DFT results

HSE06 gives SrCuTeO6 in P-31m a computed band gap of 0.00 eV.
N12 gives HfO6SrTe in P312, no. 149 (on the lattice of SrPtTeO6) a shear modulus (Hill average) of 45.35 GPa, a Young's modulus (Hill average) of 120.0 GPa, an elastic constant C11 of 236.5 GPa, an elastic constant C12 of 132.1 GPa and an elastic constant C13 of 66.39 GPa.
r2SCAN predicts that BeCu2PbTe4 in Ama2 has a density of states within about 0.4 eV of the Fermi level of 0.365 states/eV per atom.
RPA@r2SCAN predicts that Ti5W in P6/mmm, no. 191 has a formation energy of 0.10 eV/atom.
PBEsol predicts that Ba3Sc2Bi4 in C2/m (-0.75% biaxial strain in the (100) plane) has a volume of 37.2 Å³/atom.
HSE06 predicts that Na2CdZnF6 in Fm-3m has a computed smallest direct gap of 4.889 eV.
TM predicts that AgFeSe4Sn in Imma, no. 74 (+2% biaxial strain in the (001) plane) has a density of states within about 0.4 eV of the Fermi level of 0.394 states/eV per atom, a spin polarisation near the Fermi level of -38.36 % and a largest spin moment on one atom of 1.021 μB.
PBE0 gives Rb2KNbO4 in I-42m a computed smallest direct gap of 5.568 eV.
PBEsol gives Au2Sc2Zn3 in C2/m, no. 12 a formation energy of -0.55 eV/atom.
HSE06 gives Ba2Mg4Ni2ZnCd in P4mm (remark: doubtful) a density of states within about 0.4 eV of the Fermi level of 0.530 states/eV per atom.
AM05 gives CuFe3Ni7Pt in Pmmm, no. 47 a magnetic moment of 1.12 μB/atom.
LDA gives TeO2 (tellurium dioxide) in C2/c, no. 15 (+4.5% shear strain between [100] and [010]) a computed smallest direct gap of 3.462 eV. When unstrained TeO2 (alpha-TeO2 (paratellurite), P41212) is measured, the smallest direct gap is 3.79 eV (powder, diffuse reflectance spectroscopy).
HSE06 predicts that CmO2 in Fm-3m, no. 225 has a largest spin moment on one atom of 6.026 μB.
LDA (VWN) gives Ge2Nb2W in P4/mbm, no. 127 a density of states within about 0.2 eV of the Fermi level of 0.622 states/eV per atom.
PBEsol gives AlO3Sr in Pm-3m, no. 221 (on the lattice of SrFeO3) a density of states within about 0.2 eV of the Fermi level of 0.768 states/eV per atom.
GAM predicts that Yb3InC in Pm-3m (-1.5% uniaxial strain along [111]) (remark: 4f levels left out) has a computed band gap of 0.00 eV.